First-principles data

Ag2ZnGeS2Te2 in Fmm2 / BEEF-vdW / volume per atom 27.3 Å^3/atom
MgMnPt4Au2N2 in I4/mmm, on the lattice of MgMnNi4Au2N2 / PBEsol+DMFT / maximum dynamically screened moment of a d shell in the paramagnetic state 3.026 μB / instantaneous d-shell moment (maximum over sites) 3.249 μB
SrNi2Zn3 in P6/mmm / DFT-r2SCAN / computed band-gap energy 0.00 eV
ordered Mg0.25Zn0.25Hg0.5Se0.25Te0.75 in Pmm2 / DFT-PBEsol / arithmetic mean of the Voigt and Reuss shear moduli 15.01 GPa / E_VRH 40.39 GPa / Poisson's ratio (Voigt–Reuss–Hill average) 0.346 / longitudinal sound velocity v_l (polycrystalline) 3.153 km s⁻¹ / polycrystalline transverse sound velocity 1.531 km s⁻¹ / θ_D from the mean sound velocity 163.2 K
Ca2MgVO4 in Cmmm / DFT-PBEsol (remark: not the ground state) / net magnetic moment μ 0.38 μB per atom
Ir5Rh3 in P4/mmm / r2SCAN+rVV10 / near-Fermi-level density of states (DOS, window half-width ≈ 0.2 eV) 0.946 states/eV per atom
MoAgGa2 in P4/mmm / DFT-HSE06 / bulk modulus B_0 151 GPa
ZnInGaSe2STe in P1 / HISS (remark: without LO-TO splitting) / highest Γ-point phonon frequency 341 cm⁻¹
chalcopyrite-type CuPN2 / DFT-HSE06 / computed minimum vertical band gap 3.687 eV
TaNbV2N4 in Pmm2 / MACE-MPA-0 (machine-learned potential) / lowest optical phonon frequency at Γ (imaginary shown as negative) 134.9 cm⁻¹
PbGeSi2O8 in Immm / DFT-PBEsol / static dielectric constant κ 25.4
ScLuTe3 in Cmc21 / CAM-B3LYP / computed band-gap energy 3.75 eV
Li3Ti3Ir3Sn2Si in Imm2 / DFT-r2SCAN / static dielectric constant κ 30.1
α-VIr / DFT-HSE06 / computed band-gap energy 0.00 eV
hexagonal MnPtGa / optB88-vdW / volume per atom 14.8 Å^3/atom [measured: volume = 15.08 Å³/atom (diffraction)]
CdCo2P2 in I4/mmm, (100) in-plane biaxial strain of +0.75% / r2SCAN+SOC / near-Fermi-level density of states (DOS, window half-width ≈ 0.2 eV) 0.606 states/eV per atom / strain energy E_s 1.139 meV atom⁻¹ / average in-plane normal stress (+ tensile, − compressive) 1.903 GPa
PtPd2Au in P4/mmm / PET-MAD-S 1.6 (machine-learned potential) / elastic constant C44 57.68 GPa / Poisson's ratio (Voigt–Reuss–Hill average) 0.389 / longitudinal sound velocity v_l (polycrystalline) 3.867 km s⁻¹ / polycrystalline transverse sound velocity 1.650 km s⁻¹ / θ_D from the mean sound velocity 221.7 K
Nb2Ta2GeSi in P4mm / DFT-r2SCAN (remark: without LO-TO splitting) / highest Γ-point phonon frequency 383 cm⁻¹
Rh7Pt in Fm-3m / BEEF-vdW / near-Fermi-level density of states (DOS, window half-width ≈ 0.2 eV) 1.625 states/eV per atom
ordered Ca0.5Sr0.5F in R-3m / DFT-HSE06 / computed band-gap energy 0.00 eV
NaAg3TiS4 in P-43m / MACE-MPA-0 (machine-learned potential) / enthalpy of formation -0.70 eV atom⁻¹
Y2CuGa in P4/mmm / v2-sregTM / near-Fermi-level density of states (DOS, window half-width ≈ 0.2 eV) 0.688 states/eV per atom / avg. Fermi velocity v_F 3.524 10⁵ m/s
K2BeGeCl6 in R3 / DFT-HSE06 / computed band-gap energy 5.37 eV
SrV2O6 in C2/m, at 2 gigapascals / HLE17 / computed minimum vertical band gap 2.519 eV